Simulation summary

When LaLiC2O6 in C2 is calculated with the learned potential PET-MAD, at its own relaxed structure and not DFT's, the volume in a learned potential, at its own relaxed structure is 11.42 Å³ per atom, the formation energy in a learned potential, at its own relaxed structures is -2.285 eV per atom and the energy above rivals in a learned potential, at its own relaxed structures is 66 meV per atom.
We ran the learned potential PET-MAD, at its own relaxed structure and not DFT's on AuO in C2/m and found that its volume in a learned potential, at its own relaxed structure is 16.24 Å³ per atom, its formation energy in a learned potential, at its own relaxed structures is -0.075 eV per atom and its energy above rivals in a learned potential, at its own relaxed structures is 48 meV per atom.
When PtCaBaAs2 in C2/m is calculated with the learned potential PET-MAD, at its own relaxed structure and not DFT's, the volume in a learned potential, at its own relaxed structure is 25.97 Å³ per atom, the formation energy in a learned potential, at its own relaxed structures is -1.175 eV per atom and the energy above rivals in a learned potential, at its own relaxed structures is 43 meV per atom.
In the lab, Mg3N2 (Ia-3) shows a formation enthalpy of -461.2 kJ/mol, or -0.956 eV/atom (298 K). We ran the learned potential PET-MAD, at its own relaxed structure and not DFT's on Mg3N2 in R-3c and found that its volume in a learned potential, at its own relaxed structure is 11.99 Å³ per atom, its formation energy in a learned potential, at its own relaxed structures is -0.863 eV per atom and its energy above rivals in a learned potential, at its own relaxed structures is 61 meV per atom.
Experimentally, Ni3TeO6 (R3) has a volume of 10.34 Å³/atom (diffraction) and a formation enthalpy of -1265 kJ/mol (powder, 298 K, transpiration vapour pressure). We ran the learned potential PET-OMATPES, at its own relaxed structure and not DFT's on Ni3TeO6 in C2 and found that its volume in a learned potential, at its own relaxed structure is 11.18 Å³ per atom, its formation energy in a learned potential, at its own relaxed structures is -1.099 eV per atom and its energy above rivals in a learned potential, at its own relaxed structures is 74 meV per atom.
When Ba2Sr2BeO5 in C2221 is calculated with the learned potential PET-MAD, at its own relaxed structure and not DFT's, the volume in a learned potential, at its own relaxed structure is 17.29 Å³ per atom, the formation energy in a learned potential, at its own relaxed structures is -2.865 eV per atom and the energy above rivals in a learned potential, at its own relaxed structures is 79 meV per atom.
When GaB in P-1 is calculated with the learned potential PET-MAD, at its own relaxed structure and not DFT's, the volume in a learned potential, at its own relaxed structure is 13.60 Å³ per atom, the formation energy in a learned potential, at its own relaxed structures is 0.228 eV per atom and the energy above rivals in a learned potential, at its own relaxed structures is 228 meV per atom.
We ran the learned potential PET-MAD, at its own relaxed structure and not DFT's on BeSrC2O6 in I-42d and found that its volume in a learned potential, at its own relaxed structure is 11.31 Å³ per atom, its formation energy in a learned potential, at its own relaxed structures is -2.212 eV per atom and its energy above rivals in a learned potential, at its own relaxed structures is 57 meV per atom.
We ran the learned potential PET-MAD, at its own relaxed structure and not DFT's on Ag2PtS3 in C2/m and found that its volume in a learned potential, at its own relaxed structure is 20.86 Å³ per atom, its formation energy in a learned potential, at its own relaxed structures is -0.212 eV per atom and its energy above rivals in a learned potential, at its own relaxed structures is 76 meV per atom.
We ran the learned potential PET-MAD, at its own relaxed structure and not DFT's on W3Sc2N6 in P-6m2 and found that its volume in a learned potential, at its own relaxed structure is 10.13 Å³ per atom, its formation energy in a learned potential, at its own relaxed structures is -1.039 eV per atom and its energy above rivals in a learned potential, at its own relaxed structures is 79 meV per atom.
Measurements on Al2ZnO4 (Fd-3m) find a volume of 9.44 Å³/atom (diffraction). Measurements on Al2ZnO4 (Fd-3m) find a formation enthalpy of -2071 kJ/mol (298 K). We ran the learned potential PET-MAD, at its own relaxed structure and not DFT's on Al2ZnO4 in R-3 and found that its volume in a learned potential, at its own relaxed structure is 12.11 Å³ per atom, its formation energy in a learned potential, at its own relaxed structures is -2.831 eV per atom and its energy above rivals in a learned potential, at its own relaxed structures is 73 meV per atom.
When YSi2N3 in P4bm is calculated with the learned potential PET-MAD, at its own relaxed structure and not DFT's, the volume in a learned potential, at its own relaxed structure is 12.76 Å³ per atom, the formation energy in a learned potential, at its own relaxed structures is -1.265 eV per atom and the energy above rivals in a learned potential, at its own relaxed structures is 185 meV per atom.
We ran the learned potential PET-OMATPES, at its own relaxed structure and not DFT's on SnMn2SiO6 in Pnma and found that its volume in a learned potential, at its own relaxed structure is 12.12 Å³ per atom, its formation energy in a learned potential, at its own relaxed structures is -2.181 eV per atom and its energy above rivals in a learned potential, at its own relaxed structures is 82 meV per atom.
When ScRuSn in I4/mmm is calculated with the learned potential PET-MAD, at its own relaxed structure and not DFT's, the volume in a learned potential, at its own relaxed structure is 21.27 Å³ per atom, the formation energy in a learned potential, at its own relaxed structures is -0.166 eV per atom and the energy above rivals in a learned potential, at its own relaxed structures is 451 meV per atom.
When AlLa2N3 in C2/c is calculated with the learned potential PET-MAD, at its own relaxed structure and not DFT's, the volume in a learned potential, at its own relaxed structure is 15.22 Å³ per atom, the formation energy in a learned potential, at its own relaxed structures is -1.583 eV per atom and the energy above rivals in a learned potential, at its own relaxed structures is 35 meV per atom.
We ran the learned potential PET-MAD, at its own relaxed structure and not DFT's on PtSi2P4 in P1 and found that its volume in a learned potential, at its own relaxed structure is 18.15 Å³ per atom, its formation energy in a learned potential, at its own relaxed structures is -0.230 eV per atom and its energy above rivals in a learned potential, at its own relaxed structures is 209 meV per atom.
When SrAl in Cmcm is calculated with the learned potential PET-MAD, at its own relaxed structure and not DFT's, the volume in a learned potential, at its own relaxed structure is 33.48 Å³ per atom, the formation energy in a learned potential, at its own relaxed structures is -0.226 eV per atom and the energy above rivals in a learned potential, at its own relaxed structures is 36 meV per atom.
We ran the learned potential PET-OMATPES, at its own relaxed structure and not DFT's on Ni6Ge17 in P-1 and found that its volume in a learned potential, at its own relaxed structure is 17.87 Å³ per atom, its formation energy in a learned potential, at its own relaxed structures is -0.022 eV per atom and its energy above rivals in a learned potential, at its own relaxed structures is 111 meV per atom.
We ran the learned potential PET-OMATPES, at its own relaxed structure and not DFT's on Zr2AgSi in P-1 and found that its volume in a learned potential, at its own relaxed structure is 18.95 Å³ per atom, its formation energy in a learned potential, at its own relaxed structures is -0.587 eV per atom and its energy above rivals in a learned potential, at its own relaxed structures is 36 meV per atom.
We ran the learned potential PET-MAD, at its own relaxed structure and not DFT's on WInO3 in P-1 and found that its volume in a learned potential, at its own relaxed structure is 13.47 Å³ per atom, its formation energy in a learned potential, at its own relaxed structures is -1.868 eV per atom and its energy above rivals in a learned potential, at its own relaxed structures is 22 meV per atom.
We ran the learned potential PET-MAD, at its own relaxed structure and not DFT's on ZrSi2N4 in Pna21 and found that its volume in a learned potential, at its own relaxed structure is 12.06 Å³ per atom, its formation energy in a learned potential, at its own relaxed structures is -1.294 eV per atom and its energy above rivals in a learned potential, at its own relaxed structures is 161 meV per atom.
We ran the learned potential PET-MAD, at its own relaxed structure and not DFT's on 3R delafossite CuYO2 and found that its volume in a learned potential, at its own relaxed structure is 15.30 Å³ per atom, its formation energy in a learned potential, at its own relaxed structures is -2.602 eV per atom and its energy above rivals in a learned potential, at its own relaxed structures is 18 meV per atom.
We ran the learned potential PET-MAD, at its own relaxed structure and not DFT's on Rh3TaGe3 in Pnma and found that its volume in a learned potential, at its own relaxed structure is 15.42 Å³ per atom, its formation energy in a learned potential, at its own relaxed structures is -0.449 eV per atom and its energy above rivals in a learned potential, at its own relaxed structures is 127 meV per atom.
When CrAlSe3 in Cmc21 is calculated with the learned potential PET-OMATPES, at its own relaxed structure and not DFT's, the volume in a learned potential, at its own relaxed structure is 23.21 Å³ per atom, the formation energy in a learned potential, at its own relaxed structures is -0.982 eV per atom and the energy above rivals in a learned potential, at its own relaxed structures is 24 meV per atom.
As measured, BiLa (Fm-3m) has a formation enthalpy of -53 kcal/mol, or -1.15 eV/atom (NaCl type). We ran the learned potential PET-MAD, at its own relaxed structure and not DFT's on NaCl-type BiLa and found that its volume in a learned potential, at its own relaxed structure is 36.84 Å³ per atom, its formation energy in a learned potential, at its own relaxed structures is -1.281 eV per atom and its energy above rivals in a learned potential, at its own relaxed structures is -195 meV per atom.
We ran the learned potential PET-MAD, at its own relaxed structure and not DFT's on WSe in R-3m and found that its volume in a learned potential, at its own relaxed structure is 19.81 Å³ per atom, its formation energy in a learned potential, at its own relaxed structures is -0.045 eV per atom and its energy above rivals in a learned potential, at its own relaxed structures is 422 meV per atom.
When Ru2Zn2O5 in Cmc21 is calculated with the learned potential PET-MAD, at its own relaxed structure and not DFT's, the volume in a learned potential, at its own relaxed structure is 11.24 Å³ per atom, the formation energy in a learned potential, at its own relaxed structures is -1.241 eV per atom and the energy above rivals in a learned potential, at its own relaxed structures is 88 meV per atom.
Measurements on Ti6Ge5 (Ibam) find a volume of 16.00 Å³/atom (diffraction) and a formation enthalpy of -771.1 kJ/mol (powder, 298 K, Knudsen effusion mass spectrometry). We ran the learned potential PET-MAD, at its own relaxed structure and not DFT's on Ti6Ge5 in Ibam and found that its volume in a learned potential, at its own relaxed structure is 15.89 Å³ per atom, its formation energy in a learned potential, at its own relaxed structures is -0.731 eV per atom and its energy above rivals in a learned potential, at its own relaxed structures is 10 meV per atom.
When AuSi in Cmcm is calculated with the learned potential PET-MAD, at its own relaxed structure and not DFT's, the volume in a learned potential, at its own relaxed structure is 20.86 Å³ per atom, the formation energy in a learned potential, at its own relaxed structures is 0.074 eV per atom and the energy above rivals in a learned potential, at its own relaxed structures is 76 meV per atom.
We ran the learned potential PET-MAD, at its own relaxed structure and not DFT's on HfAlBO5 in C2/m and found that its volume in a learned potential, at its own relaxed structure is 9.89 Å³ per atom, its formation energy in a learned potential, at its own relaxed structures is -3.199 eV per atom and its energy above rivals in a learned potential, at its own relaxed structures is 87 meV per atom.
We ran the learned potential PET-OMat, at its own relaxed structure and not DFT's on Ni3Ta5Ba in C2/m and found that its volume in a learned potential, at its own relaxed structure is 21.87 Å³ per atom, its formation energy in a learned potential, at its own relaxed structures is -0.192 eV per atom and its energy above rivals in a learned potential, at its own relaxed structures is 30 meV per atom.
We ran the learned potential PET-OMATPES, at its own relaxed structure and not DFT's on Cr2SrLi2Se5 in Cmcm and found that its volume in a learned potential, at its own relaxed structure is 20.98 Å³ per atom, its formation energy in a learned potential, at its own relaxed structures is -1.199 eV per atom and its energy above rivals in a learned potential, at its own relaxed structures is 221 meV per atom.